At the rev-vdW-DF2 level, YScGaN3 (P3m1) shows a calculated largest energy gap near the Fermi level of 0.789 eV and a calculated HOMO-LUMO energy gap ΔEHL of 0.789 eV.

According to r2SCAN, the Va_Ti^{×} defect (site 1 of 2) in ordered Hf0.25Zr0.25Ti0.5O2 (Cm, monoclinic) (36-atom supercell) has a calculated largest energy gap near the Fermi level of 1.753 eV and a calculated HOMO-LUMO energy gap ΔEHL of 0.711 eV.

According to HSE06@PBE, C substituting for N (site 2 of 2) in β-Sn3N4 (P63/m) (1 in 16) has a calculated largest energy gap near the Fermi level of 1.358 eV, a calculated HOMO-LUMO energy gap ΔEHL of 1.358 eV, a total magnetic moment per cell of 1 μB and a highest spin magnetic moment among all atomic sites of 0.244 μB. Measurements on undoped Sn3N4 (Fd-3m) find a band gap of 1.6 eV (powder, soft X-ray absorption and emission spectroscopy).

At the LDA level, the Y_Sc defect in Sc2O3 (scandium oxide) (R-3c, rhombohedral) (substituted fraction x = 1/16) shows a calculated largest energy gap near the Fermi level of 4.111 eV and a calculated HOMO-LUMO energy gap ΔEHL of 4.111 eV. In the lab, undoped Sc2O3 (Ia-3) shows a band gap of 6.3 eV.

At the PBE level, the P_Se defect in clausthalite (PbSe) (substituted fraction x = 1/16) shows a calculated largest energy gap near the Fermi level of 0.265 eV and a calculated HOMO-LUMO energy gap ΔEHL of 0.000 eV. Experiment gives undoped PbSe (cubic, Fm-3m) a band gap of 0.27 eV (300 K).

According to PBEsol, ordered Cd0.75Zn0.25S0.75Se0.25 (R3m, rhombohedral) has a calculated largest energy gap near the Fermi level of 0.999 eV and a calculated HOMO-LUMO energy gap ΔEHL of 0.999 eV.

According to PBE, the B_Si defect in ordered Ge1.5Si1.5N4 (R3, rhombohedral) (substituted fraction x = 1/6) has a calculated largest energy gap near the Fermi level of 2.782 eV and a calculated HOMO-LUMO energy gap ΔEHL of 0.000 eV.

According to WC, α-Ga2O3 (R-3c, rhombohedral) has a calculated largest energy gap near the Fermi level of 2.682 eV and a calculated HOMO-LUMO energy gap ΔEHL of 2.682 eV. In the lab, it shows a band gap of 5.1 eV (α, corundum).